First-principles data

According to rev-vdW-DF2, a free-standing 2D crystal of BaSiCS has an electronic DOS in a window of about ±0.2 eV centered on the Fermi energy of 0.250 states/eV per atom.
At the PBE level, K2MgCrF6 [I4/mmm] shows a net magnetic moment μ of 0.40 μB per atom.
At the r2SCAN level, TaNb3Se8 [P2/m] (-0.75% uniaxial strain along [100]) shows an electronic DOS in a window of about ±0.4 eV centered on the Fermi energy of 0.611 states/eV per atom, an E(ε) − E(0) of 0.235 meV/atom and a uniaxial stress σ (positive in tension) of -0.530 GPa.
In the lab, WSSe (alloy, P63/mmc) shows an optical gap of 1.77 eV (1 layer, micro-photoluminescence peak). At the PBE+D3(BJ) level, WSSe [P63mc, no. 186] (on the lattice of ReSSe) shows a calculated E_g (direct) of 1.830 eV.
In experiments on Gd2Pd2Pb (P4/mbm), the volume is 22.54 Å³/atom (diffraction). At the PET-OMat-S (machine-learned potential) level, Gd2Pd2Pb [P4/mbm] shows a volume of 23.5 Å3/atom.
According to GFN1-xTB (tight binding), InGaN2 [P3m1, no. 156] (+2.4% shear strain between [0001] and [1-100]) has a lowest zone-center optical phonon frequency (negative if imaginary) of 78.47 cm^-1.
At the LDA level, Zr2Si3C3Sn2 [R3m, no. 160] shows an electronic DOS in a window of about ±0.2 eV centered on the Fermi energy of 0.389 states/eV per atom.
In the lab, Sr2Mn2O5 (Pbam) shows a volume of 12.58 Å³/atom (diffraction). According to PBEsol+U, Sr2Mn2O5 [Pbam] (spins alternating (100) planes) has a volume of 12.6 Å3/atom.